At the r2SCAN+rVV10 level, Ag24RuP7Te32 (space group P1) shows a volume of 29 Å³ per atom.

At the r2SCAN+rVV10 level, PuTe3 (space group Cmcm) shows a volume of 30 Å³ per atom.

At the r2SCAN+rVV10 level, AgAlP2S6 (space group C2) shows a volume of 20 Å³ per atom.

According to r²SCAN, ThNi2Si2 (space group P4/nmm, No. 129) has a volume of 16 Å³ per atom. In experiments on ThNi2Si2 (I4/mmm), the volume is 15.87 Å³/atom (diffraction).